{"formula": "GeSi₃C₄", "sg": "P4̄m2, tetragonal", "case": "+1.5% [001] uniaxial strain", "xc": "HISS", "calculated band gap [eV]": 2.64}
{"formula": "YBiV₂O₈", "sg": "I4̄m2, tetragonal", "xc": "DD-RSH-CAM", "calculated band gap [eV]": 5.08, "experiment": "Bi0.5Y0.5VO4 (alloy, I41/amd): band gap 2.7 eV (diffuse reflectance onset)"}
{"formula": "Th3P4-type Zr₃N₄", "case": "(001) plane strained biaxially by -2%", "xc": "HSE06", "calculated band gap [eV]": 1.47, "experiment": "unstrained Zr3N4 (cubic Th3P4 type, I-43d): band gap 1.6 eV (direct; spectroscopy combined with theory, soft X-ray spectroscopy)"}
{"formula": "ZrSnTe4", "sg": "P3m1", "xc": "LDA", "calculated band gap [eV]": 0.00}
{"formula": "K₂CdSnBi₂", "sg": "P3m1, trigonal", "case": "lattice fixed to that of K₂PbSnBi₂", "xc": "HSE06", "calculated band gap [eV]": 0.00}
{"formula": "BrCl", "sg": "Cmcm, orthorhombic", "xc": "DD-PBE0", "calculated band gap [eV]": 2.93}
{"formula": "ZnO", "sg": "R3m, rhombohedral", "xc": "HSE06", "calculated band gap [eV]": 2.48, "experiment": "ZnO (wurtzite, P63mc): band gap 3.2 eV"}
{"formula": "gamma-MoC", "sg": "P6̄m2, hexagonal", "case": "(101̄0) plane strained biaxially by +2%", "xc": "sX-LDA", "calculated band gap [eV]": 0.00, "experiment": "unstrained MoC (phase not stated): band gap 0 eV (a metal, no gap)"}
{"formula": "NaMgAs", "sg": "P6̄m2, hexagonal", "xc": "TASK", "calculated band gap [eV]": 1.61}
{"formula": "GeSi₂C₃", "sg": "P3m1, trigonal", "case": "lattice fixed to that of TiSi₂C₃", "xc": "HSE06", "calculated band gap [eV]": 2.42}
{"formula": "Ag₄AuSn", "sg": "C2, monoclinic", "case": "-3.6% [001] uniaxial strain", "xc": "WC", "calculated band gap [eV]": 0.00}
{"formula": "Nb2Au", "sg": "P-1", "xc": "HISS", "calculated band gap [eV]": 0.00}
{"formula": "Ti3ZrC2As2", "sg": "P3m1", "xc": "HSEsol+SOC", "calculated band gap [eV]": 0.00}
{"formula": "TiPd", "sg": "P4/nmm", "case": "on the lattice of TiAg", "xc": "HSE06", "calculated band gap [eV]": 0.00}
{"formula": "BaSrAl4S4Se4", "sg": "C222", "case": "at 4 GPa", "xc": "HSE06", "calculated band gap [eV]": 4.29}
{"formula": "PtS", "sg": "P42/mmc", "case": "at 9 GPa", "xc": "HSE06", "calculated band gap [eV]": 1.60, "experiment": "PtS (P42/mmc) at ambient pressure: optical gap 0.8 eV (298 K)"}